First-principles data

Li3B2 in P-6m2, #187; r²SCAN; ΔHf: -0.14 eV per atom
NbI4 in Cmc21; r²SCAN+rVV10; ΔHf: -0.57 eV per atom [experiment: formation enthalpy -0.539 eV/atom]
Ti2Nb3Ga3 in P6_3/mcm, #193; r²SCAN; ΔHf: -0.41 eV per atom
TlFeF4 in I4_1/a, #88; GGA-PBE; ΔHf: -2.07 eV per atom
K2CuMoF6 in P-3m1; r²SCAN+U; ΔHf: -2.49 eV per atom
As2Se2S in P2_1/c, #14; HSE06+D3; ΔHf: -0.13 eV per atom
Ca3YSb3 in R3c; r²SCAN+rVV10; ΔHf: -1.30 eV per atom
Zr5Sb3Se in P6_3/mcm, #193; r²SCAN; ΔHf: -0.96 eV per atom
RbNiFeCl6 in P312, #149; r²SCAN; ΔHf: -1.36 eV per atom
ε-tetramanganese nitride; r²SCAN; ΔHf: -0.31 eV per atom [experiment: formation enthalpy -130.5 kJ/mol (298 K, nonstoichiometric compound)]
Al2SiO4F2 in P2_1/m, #11; GGA-PBE; ΔHf: -3.06 eV per atom [experiment: Al2SiO4F2 (topaz, Pnma): formation enthalpy -3084 kJ/mol, or -3.552 eV/atom (powder, 298.15 K, oxide-melt solution calorimetry with ancillary data)]
NaMo2O4 in C2/m, #12; r²SCAN+rVV10; ΔHf: -2.08 eV per atom
IrBi2 in P2_1/c, #14; r²SCAN; ΔHf: 0.01 eV per atom
Mg3Pd in Fm-3m, #225; GGA-PBE; ΔHf: -0.36 eV per atom
SrBe3O4 in P-62c, #190; GGA-PBEsol; ΔHf: -2.81 eV per atom
Mg3Ir5B2 in P4/mbm, #127; GGA-PBE; ΔHf: -0.43 eV per atom
Cu2OCl2 in Fddd; r²SCAN+rVV10; ΔHf: -0.80 eV per atom [experiment: formation enthalpy -384.65 kJ/mol (298 K)]
HoAu3 in Pmmn; GGA-PBE; ΔHf: -0.73 eV per atom
rubidium auride in Pm-3n, #223; GGA-PBE; ΔHf: -0.15 eV per atom
Tl2NiPdCl6 in Fm-3m, #225; r²SCAN+rVV10; ΔHf: -1.03 eV per atom
ordered Cs0.75K0.25Cl in Pm-3m, #221; GGA-PBE; ΔHf: -1.98 eV per atom
Cs5Pb3F15 in P63mc; r²SCAN+rVV10; ΔHf: -2.68 eV per atom
Sc3RhC4 in C2/m, #12; r²SCAN; ΔHf: -0.62 eV per atom
Mn3RhPt4 in I4/mmm; r²SCAN; ΔHf: -0.58 eV per atom
MnSbF8 in C2; HSE06; ΔHf: -2.41 eV per atom
KPbNbTcO6 in P4mm, #99; r²SCAN+rVV10; ΔHf: -2.19 eV per atom
KScTi2O6 in Pmc2_1, #26; r²SCAN+U; ΔHf: -3.22 eV per atom
CoCr5S8 in P2/m, #10; r²SCAN; ΔHf: -0.95 eV per atom
silver tungstate in Pbam, #55; r²SCAN+rVV10; ΔHf: -1.32 eV per atom [experiment: Ag2WO4 (phase not stated): formation enthalpy -221.2 kcal/mol (298 K)]
CrTiS2 in P63/mmc; r²SCAN; ΔHf: -1.24 eV per atom
tetragonal spinel cobalt manganite; GGA-PBE; ΔHf: -1.41 eV per atom
CeY3S6 in P2_1/m, #11; r²SCAN; ΔHf: -2.42 eV per atom